First-principles data

Formula; Symmetry; System; Theory; Remark; Result; lab value
SrAgBiSe₃; No. 11; -; HSE06 hybrid DFT; -; "lattice constant a 8.647 Å; lattice constant b 4.225 Å; lattice constant c 9.290 Å; density 6.446 g/cm³; mean distance to the nearest neighbour 2.842 Å; β of the conventional cell 103.2 °"; -
IrAl5; P4/mmm; -; DFT-LDA; -; density of states within about 0.4 eV of the Fermi level 0.342 states/eV per atom; -
MgAlGaSe₄; No. 3; superlattice period 2 + 2; r2SCAN meta-GGA; -; formation energy -1.03 eV per atom; -
RaN₂; No. 15; -; HSE06 hybrid DFT; doubtful: it includes the strain energy of another functional's geometry; formation energy -0.28 eV per atom; -
AlGaSe₂Te; No. 160; -; B3LYP; doubtful; theoretical band gap 1.18 eV; -
Hf₄Os₂Al₃In₃; No. 164; superlattice period 2 + 2; HSE06 hybrid DFT; -; density of states within about 0.4 eV of the Fermi level 0.480 states/eV per atom; -
NdGa2Sb; P4/mmm; -; MS1; doubtful: it includes the strain energy of another functional's geometry; formation energy -0.55 eV per atom; -
galena (PbS); -; -; HISS; -; volume 26.3 Å³ per atom; volume = 25.91 Å³/atom (150 K, diffraction)
BaCaAg₄; No. 47; superlattice period 1 + 1; r2SCAN meta-GGA; -; "reflectance at 589 nm 64.33 %; refractive index at 589 nm 1.549; extinction coefficient at 589 nm 3.297; refractive index at 193 nm 1.021; extinction coefficient at 193 nm 1.373"; -
Ti2CrWMn2; P4mm; 1 + 1 superlattice; PET-OMat-S (machine-learned potential); -; "shear modulus (Hill average) 98.42 GPa; Young's modulus (Hill average) 248.4 GPa; Poisson's ratio (Hill average) 0.262; longitudinal speed of sound in a polycrystal 5.808 km/s; transverse speed of sound in a polycrystal 3.299 km/s; elastic Debye temperature 458.5 K"; -
MgZnC₂N₄; No. 166; superlattice period 1 + 1; DFT (PBEsol); -; hole mass (harmonic mean over directions) 1.278 m_e; -
NiPtZn₆; No. 129; superlattice period 2 + 2; DFT (PBEsol); -; formation energy -0.28 eV per atom; -
Ta₂MoFe; No. 123; -; MACE-MPA-0 (machine-learned potential); -; bulk modulus 266 GPa; -
Ca₆Mg₂CN; No. 123; superlattice period 1 + 1; PET-MAD-S 1.6 (machine-learned potential); -; formation energy -0.18 eV per atom; -
BaSrSn₂N₄; No. 82; superlattice period 1 + 1; HSE06 hybrid DFT; -; theoretical band gap 2.37 eV; -
LaYAl₂O₆; No. 123; superlattice period 1 + 1; DFT (PBEsol); -; elastic Debye temperature 732.0 K; -
Tl₂Al₂P₂SbAs; No. 25; superlattice period 1 + 1; MS2; doubtful: it includes the strain energy of another functional's geometry; formation energy -0.10 eV per atom; -
RuPtCuAl3; Cmmm; 1 + 1 superlattice; DFT (PBEsol); -; formation energy -0.67 eV per atom; -
InBAl4P2Sb4; Pmm2; 1 + 1 superlattice; HSE06 hybrid DFT; doubtful: the gap is so narrow that the bands may be inverted; mean electron effective mass 0.18 electron masses; -
MoRh₂Al₃; No. 123; -; MGGAC; -; theoretical band gap 0.00 eV; -
Ta3Pt; Pm-3n; -; HSE06 hybrid DFT; doubtful: it includes the strain energy of another functional's geometry; formation energy -0.51 eV per atom; -
CdHgS₂; No. 166; -; r2SCAN meta-GGA; -; formation energy -0.39 eV per atom; -
CoNi; P4/mmm; 3 + 3 superlattice; MEAM (force field); -; volume 11.0 Å³ per atom; -
Po₃Bi₂; -; free-standing 2D crystal; HSEsol; -; theoretical band gap 0.77 eV; -
PbFCl-type NdSF; -; -; HSE06 hybrid DFT; -; theoretical band gap 2.08 eV; optical gap = 2.6 eV (tetragonal, PbFCl type, diffuse reflectance)
Sc₂HfZrN₄; No. 123; superlattice period 1 + 1; AM05; -; density of states within about 0.4 eV of the Fermi level 0.221 states/eV per atom; -
NaAgCd2In2S6; Pm; 1 + 1 superlattice; LAK; doubtful: it includes the strain energy of another functional's geometry; formation energy -0.93 eV per atom; -
Au₈CuAgIn₂; No. 51; superlattice period 2 + 2; WC; -; density of states within about 0.4 eV of the Fermi level 0.293 states/eV per atom; -
CaLaGa₄; No. 216; -; DFT (PBEsol); -; volume 20.5 Å³ per atom; -
TiNiPt₂AlGa; No. 25; superlattice period 2 + 2; PET-OMat-S (machine-learned potential); -; volume 14.5 Å³ per atom; -
cubic perovskite SrNbO3; Pm-3m; -; DFT-LDA; -; density of states within about 0.4 eV of the Fermi level 0.242 states/eV per atom; -
RbKBa₂P₂; No. 115; superlattice period 1 + 1; HSE06 hybrid DFT; -; formation energy -0.74 eV per atom; -